formula & space group & system & measured & theory & remark & result \\
\hline
RbN$_3$ & P4/mmm, No. 123 & (100) plane strained biaxially by +3%, remaining dimensions unchanged & - & PBEsol0 & - & calculated lowest direct bandgap 5.566 eV \\
alpha-B & R$\bar{3}$m, No. 166 & at 10 GPa & B (α-rhombohedral, R-3m) at ambient pressure: a = 4.91, c = 12.57 Å; B (β-rhombohedral, R-3m): density = 2.34 g/cm³ (grown with N2, under 0.2 wt% N) & DFT-PBEsol & - & cell parameter a 4.802 angstrom; c-axis lattice parameter 12.33 angstrom; theoretical density 2.624 g cm⁻³; avg. NN distance r$_{NN}$ 1.701 angstrom; shortest B–neighbor distance in the first coordination shell 1.642 angstrom; maximum distance from B to its first-shell neighbors 1.942 angstrom \\
rock-salt SnTe & Fm-3m & at 1.5 GPa & SnTe (Fm-3m) at ambient pressure: longitudinal speed of sound = 3.23 km/s (298 K), transverse speed of sound = 1838 m/s; SnTe (rock salt, Fm-3m) at ambient pressure: Debye temperature = 150 K (300 K) & PET-OMAD-S (machine-learned potential) & - & longitudinal acoustic velocity (polycrystalline average) 3.401 km s⁻¹; transverse acoustic velocity v$_T$ in polycrystalline form 1.798 km s⁻¹; Θ$_D$ (elastic) 192.6 K \\
zinc-blende AlP & F$\bar{4}$3m, No. 216 & - & - & DFT-PBE & - & m$_e$* 0.33 m₀ \\
T2-Al$_2$MgC$_2$ & - & - & - & DFT-r2SCAN & - & m$_e$* 0.36 m₀ \\
rock-salt KH & - & - & - & PBEsol+D3 & - & hole eff. mass (directional harmonic avg.) 1.047 m₀ \\
zinc-blende CdTe & F$\bar{4}$3m, No. 216 & (001) plane strained biaxially by +1.5%, remaining dimensions unchanged & unstrained CdTe (F-43m): band gap = 1.49 eV (300 K) & DFT (LDA) & - & calculated E$_{gap}$ 0.52 eV \\
Ni$_2$B & I4/mcm, No. 140 & - & - & DFT-PBEsol & - & ρ × λ parallel to the c axis 5.903 10⁻¹⁶ Ω m² \\
gray antimony (Sb) & - & uniaxial [1$\bar{1}$00] strain of +0.5% & unstrained Sb (amorphous): band gap = 0.1 eV & DFT-PBEsol & - & calculated E$_{gap}$ 0.00 eV \\
body-centered tetragonal In & - & - & - & DFT-PBE & - & ρ$_{0λ}$ within the basal plane 7.389 10⁻¹⁶ Ω m²; ρ × λ parallel to the c axis 7.888 10⁻¹⁶ Ω m² \\
BeZnSeTe & P3m1 & -1.5% biaxial strain in the (0001) plane & - & PET-OMat-S+D3(BJ) (machine-learned potential) & - & E$_{strain}$ 4.597 meV per atom; mean in-plane normal stress in the tension-positive convention -2.235 GPa \\
rock-salt PbTe & - & at 3 GPa & PbTe (Fm-3m) at ambient pressure: volume = 33.61 Å³/atom (298 K, diffraction) & GFN1-xTB (tight binding) & - & average volume per atom 29.3 A^3/atom \\
HgF2 & Fm-3m & at 6 GPa & - & PBE+SOC & - & m$_e$* 0.28 m₀ \\
L12 PtPd$_3$ & Pm$\bar{3}$m, No. 221 & - & - & DFT-PBE & - & ΔE$_{mix}$ vs. Fm$\bar{3}$m Pd and Fm$\bar{3}$m Pt -13.47 meV per atom \\
TiMoN & I41md & - & - & DFT-r2SCAN & without LO-TO splitting & maximum zone-center phonon frequency (no LO-TO splitting) 614 cm-1 \\
HfTiCP & P3m1, No. 156 & - & - & PET-MAD-S 1.6 (machine-learned potential) & - & Voigt–Reuss–Hill shear modulus 86.08 GPa; VRH Young's modulus 220.3 GPa; elastic stiffness constant C$_{11}$ 285.6 GPa; elastic stiffness constant C$_{12}$ 73.51 GPa; elastic stiffness constant C$_{13}$ 124.9 GPa; elastic stiffness constant C$_{33}$ 288.1 GPa \\
TaVN & P4/nmm & - & - & DFT-r2SCAN & - & elastic stiffness constant C$_{33}$ 450.9 GPa; elastic stiffness constant C$_{44}$ 129.6 GPa; ν$_H$ 0.274; longitudinal acoustic velocity (polycrystalline average) 6.562 km s⁻¹; transverse acoustic velocity v$_T$ in polycrystalline form 3.661 km s⁻¹; Θ$_D$ (elastic) 537.1 K \\
K & Im-3m & -1.6% biaxial strain in the (110) plane & unstrained K (Im-3m): volume = 72.23 Å³/atom (78 K, diffraction) & MACE-MPA-0 (machine-learned potential) & - & average volume per atom 73.7 A^3/atom \\
rock-salt NbC & - & - & - & DFT-PBEsol & - & density of states within about 0.4 eV of the Fermi energy 0.360 states/eV per atom; polarization-averaged intraband plasma energy 7.580 eV; bulk resistivity × MFP, directional mean 7.088 10⁻¹⁶ Ω m² \\
InBNSb & R3m, No. 160 & - & - & DFT (LDA) & - & average volume per atom 16.5 A^3/atom \\
ordered In$_{0.75}$Al$_{0.25}$Sb & P$\bar{4}$3m, No. 215 & - & - & DFT (LDA) & - & E$_f$ -0.13 eV atom⁻¹ \\
half-Heusler NiScSb & - & under biaxial strain of -0.5% in the (111) plane & - & AM05 & - & hole eff. mass (directional harmonic avg.) 0.361 m₀ \\
MgTe & Fm$\bar{3}$m, No. 225 & - & - & DFT-PBEsol & - & K$_0$ 50 GPa \\
half-Heusler ZnLiN & - & - & - & DFT-PBEsol & - & K$_0$ 126 GPa \\